{"formula": "C9H10P2", "sg": "P2_1", "xc": "PET-OMat-S+D3(BJ) (machine-learned potential)", "remark": "doubtful: it relaxed to a cell whose proportions differ from the given one's by over 8%; without LO-TO splitting", "highest zone-center phonon frequency [cm-1]": 3156}
{"formula": "intermetallic UPdZn", "sg": "P-62m", "xc": "r2SCAN meta-GGA", "remark": "not the ground state", "net magnetic moment [μB/atom]": 0.88}
{"formula": "FeC4N6", "sg": "P4_2/mnm", "xc": "r2SCAN meta-GGA", "bulk modulus [GPa]": 63}
{"formula": "CrOF2", "sg": "C2/c", "xc": "HSE06 hybrid DFT", "largest spin moment on one atom [μB]": 2.325}
{"formula": "Mg2CdAs2O8", "sg": "P-1", "xc": "HSE06 hybrid DFT", "theoretical smallest direct gap [eV]": 4.586}
{"formula": "Zr10Cu4InGa", "sg": "Cmmm", "xc": "GGA-PBEsol", "theoretical band gap [eV]": 0.00}
{"formula": "Hf3TiCr2Si4", "sg": "Amm2", "case": "+2% uniaxial strain along [100]", "xc": "r2SCAN meta-GGA", "volume [Å³/atom]": 15.6}
{"formula": "intermetallic CoNiMn2", "sg": "P-6m2", "xc": "DFT-LDA", "density of states within about 0.2 eV of the Fermi level [states/eV per atom]": 1.437}
{"formula": "intermetallic RuNiPtIn", "sg": "F-43m", "xc": "MACE-MPA-0 (machine-learned potential)", "lowest optical phonon at the zone centre (negative if imaginary) [cm⁻¹]": 106.4}
{"formula": "In3Ga4BSb8", "sg": "P3m1", "case": "uniaxial strain ε = +2.4% along [11-20]", "xc": "WC", "theoretical band gap [eV]": 0.00}
{"formula": "C8H8N2O2", "sg": "C2/c", "case": "under 4.5 GPa", "xc": "r2SCAN+D3(BJ)", "lowest optical phonon at the zone centre (negative if imaginary) [cm⁻¹]": 100.7}
{"formula": "strontium calcium copper oxide (SrCaCu4O4)", "sg": "I-4m2", "case": "+2.25% shear deformation between [100] and [001]", "xc": "HSE06 hybrid DFT", "remark": "doubtful: the cells may differ in a second way, such as a distortion that only some of them made, so their differences needn't come from the stated change", "theoretical smallest direct gap [eV]": 3.018, "hole mass (harmonic mean over directions) [m_e]": 3.667, "energy relative to the unstrained cell [meV/atom]": 0.022, "shear stress [GPa]": 0.755}
{"formula": "Ni2CuSn", "sg": "P4/mmm", "xc": "revTPSS", "remark": "doubtful: it includes the strain energy of another functional's geometry", "formation energy [eV/atom]": -0.18}
{"formula": "AgZnPO4", "sg": "I-4", "xc": "SevenNet-0 (machine-learned potential)", "volume [Å³/atom]": 14.3, "experimental value": "AgZnPO4 (P21/c): volume 14.08 Å³/atom (296 K, diffraction)"}
{"formula": "cesium rubidium mercury telluride (CsRbHgTe)", "sg": "P4_222", "xc": "PET-OMAD-S (machine-learned potential)", "volume [Å³/atom]": 40.3}
{"formula": "lanthanum nickel platinum oxide (La2NiPtO6)", "sg": "C2/m", "case": "parallel spins", "xc": "LDA+U", "volume [Å³/atom]": 11.7}
{"formula": "WMo2S2Se4", "sg": "Cm", "case": "(001)-plane biaxial strain: -3.6%", "xc": "DFT-LDA", "theoretical band gap [eV]": 0.85}
{"formula": "intermetallic PdAu4", "sg": "Immm", "xc": "r2SCAN+SOC", "density of states within about 0.2 eV of the Fermi level [states/eV per atom]": 0.301}
{"formula": "ReSTe", "sg": "F-43m", "case": "(111)-plane biaxial strain: +2%", "xc": "r2SCAN meta-GGA", "energy relative to the unstrained cell [meV/atom]": 8.590, "mean in-plane stress, positive in tension [GPa]": 2.967}
{"formula": "FeSi-type CrGe", "case": "uniaxial ε_[111] = +1.5%, ε⊥ = 0", "xc": "DFT-LDA", "density of states within about 0.2 eV of the Fermi level [states/eV per atom]": 0.937, "spin polarisation near the Fermi level [%]": 37.99, "largest spin moment on one atom [μB]": 0.995}
{"formula": "C8H6N2O2S4", "sg": "P-1", "case": "under 1.5 GPa", "xc": "HISS", "theoretical band gap [eV]": 2.04}
{"formula": "C24H15F6O8PTe8", "sg": "P-1", "xc": "r2SCAN+D3(BJ)", "remark": "without LO-TO splitting", "highest zone-center phonon frequency [cm-1]": 3640}
{"formula": "Ga3AlNP3", "sg": "Amm2", "xc": "SevenNet-0 (machine-learned potential)", "shear modulus (Hill average) [GPa]": 30.46, "Young's modulus (Hill average) [GPa]": 80.84, "Poisson's ratio (Hill average)": 0.327, "Vickers hardness (empirical estimate) [GPa]": 4.599, "longitudinal speed of sound in a polycrystal [km/s]": 5.516, "transverse speed of sound in a polycrystal [km/s]": 2.796}
{"formula": "intermetallic Sc3Pb7", "sg": "Cmmm", "xc": "PET-OMat-S (machine-learned potential)", "bulk modulus [GPa]": 49}
{"formula": "potassium vanadium nitride (KVN2)", "sg": "Fd-3m", "xc": "r2SCAN meta-GGA", "mean electron effective mass [m_e]": 0.25}
{"formula": "VCr2GaO6", "sg": "R3", "xc": "CHGNet 0.3.0 (machine-learned potential)", "remark": "not the ground state", "volume [Å³/atom]": 10.4}
{"formula": "Cd3LaZr2", "sg": "P4/mmm", "case": "on the lattice of Mg3LaZr2", "xc": "HSE06 hybrid DFT", "theoretical band gap [eV]": 0.00}
{"formula": "Pb2Cd3SeTe4", "sg": "I4mm", "case": "under 1.5 GPa", "xc": "GGA-PBEsol", "volume [Å³/atom]": 28.0}
{"formula": "CoPt2Ni9", "sg": "P-3m1", "case": "+1% biaxial strain in the (0001) plane", "xc": "r2SCAN meta-GGA", "density of states within about 0.4 eV of the Fermi level [states/eV per atom]": 0.909, "spin polarisation near the Fermi level [%]": -66.04, "largest spin moment on one atom [μB]": 2.018, "energy relative to the unstrained cell [meV/atom]": 3.113, "mean in-plane stress, positive in tension [GPa]": 4.228}
{"formula": "Lu2TeS", "sg": "R3m", "xc": "LAK", "remark": "doubtful: it includes the strain energy of another functional's geometry", "energy relative to the R-3m structure [meV/atom]": -40.95}
{"formula": "titanium selenide (Ti2Se)", "sg": "P6_3/mmc", "case": "at the lattice parameters of Hf2Se", "xc": "PBEsol+DMFT", "largest lasting moment of a d shell in the paramagnet [μB]": 0.199, "largest instantaneous moment of a d shell [μB]": 1.665, "mass enhancement of the quasiparticles": 1.304}
{"formula": "intermetallic Rh7Ni2", "sg": "P-31m", "xc": "HSE06 hybrid DFT", "theoretical band gap [eV]": 0.00}